* ZnMgSe2 [#156], (11-20) facet, 6.2 Å thick: PBE0@PBE theoretical E_gap 4.18 eV
* HgCdSe2 [P3m1]: HSEsol theoretical E_gap 0.40 eV
* PtSnS4 [#10], 2D sheet, 1-layer-thick film: HSE06 theoretical E_gap 2.15 eV
* MgPbSSe [#160]: optB88-vdW theoretical E_gap 0.84 eV
* SrCl2 [#58], (010) facet, 13.3 Å thick: PBE theoretical E_gap 5.11 eV; vs measured: bulk SrCl2 (Fm-3m): band gap 7.5 eV (Cl K and L2)
* 2H-PbI2: HSE06+D3(BJ) theoretical E_gap 2.89 eV; vs measured: band gap 2.5 eV (earlier measurements by other methods)
* ZrHfSrBaO6 [#82], (100) facet, 8.8 Å thick: PBE theoretical E_gap 3.54 eV
* Sc2Se2Te [#160]: LDA theoretical E_gap 0.26 eV
* Ir2PdCuB2 [Cc]: LDA theoretical E_gap 0.00 eV
* HfTiGe2Si2 [C2]: optB86b-vdW theoretical E_gap 0.00 eV
* KAlF4 [I-4m2], (100) surface, 11.0 Å film: HSE06@PBE theoretical E_gap 8.28 eV
* CdCl2 [#166], 2D sheet, layer count 3: PBE+D3(BJ) theoretical E_gap 3.65 eV; vs measured: bulk CdCl2 (R-3m): band gap 6.4 eV (single crystal, near-normal-incidence reflectance)
* GaAlNP [P3m1], (11-20) surface, 5.3 Å film: HSE06 theoretical E_gap 1.91 eV
* LiNbO3-type TaLiO3, (11-20) facet, 5.2 Å thick: r2SCAN+rVV10 theoretical E_gap 4.43 eV; vs measured: bulk TaLiO3 (R3c): band gap 4.53 eV (powder, diffuse reflectance)
* brookite TiO2 [#61], (010) facet, 9.2 Å thick: WC theoretical E_gap 2.49 eV; vs measured: bulk TiO2 (brookite, Pbca): band gap 3.2 eV (approximate)
* RuO2, (100) thin film, ≈11 Å thick, O → Se substitution at the outermost O sites: RPBE theoretical E_gap 0.00 eV
* NiCo4Y [#65]: PBEsol theoretical E_gap 0.00 eV
* Sn2Pb3S2Se3 [#166]: HSEsol theoretical E_gap 0.40 eV
* AlInPAs [#160], (11-20) facet, 6.1 Å thick: HSE06 theoretical E_gap 0.99 eV
* CuAgCl2 [#156], (11-20) facet, 7.9 Å thick: r2SCAN theoretical E_gap 1.63 eV
* SnGeSe2 [#26], 2D sheet, layer count 3: HSE06@PBE theoretical E_gap 0.97 eV
* SnSSe [P3m1], sheet, 5 layers: LDA theoretical E_gap 0.51 eV; vs measured: SnSSe (alloy, P-3m1): band gap 1.59 eV (nanostructure, diffuse reflectance)
* GaS [P63mc]: PBE+D3(BJ) theoretical E_gap 1.54 eV; vs measured: GaS (β): band gap 2.5 eV (indirect)
* 2H-SiC, (11-20) facet, H-terminated 7.7 Å slab: PBE0@PBE theoretical E_gap 4.74 eV; vs measured: bulk SiC (2H, P63mc): band gap 3.3 eV (298 K, indirect, approximate)
* Al2NP [#156], (11-20) facet, 8.6 Å thick: PBE theoretical E_gap 1.12 eV
* BiIn2 [#194], (11-20) facet, 8.1 Å thick: PBEsol theoretical E_gap 0.00 eV
* CuSn4 [Ccce], (110) surface, 11.1 Å film: MS2 theoretical E_gap 0.00 eV
* MnSi2 [#140], (101) facet, 7.2 Å thick: PBE (remark: doubtful) theoretical E_gap 0.00 eV
* AlBN2, 2D sheet: HSE06@PBE theoretical E_gap 4.60 eV
* Al2CuNi [#44], (100) facet, 4.1 Å thick: PBE theoretical E_gap 0.00 eV
* VCoSi [Pnma], (010) surface, 7.1 Å film: LDA theoretical E_gap 0.00 eV
* AuRb [#221], (110) facet, 14.8 Å thick: HSE06@PBE theoretical E_gap 0.97 eV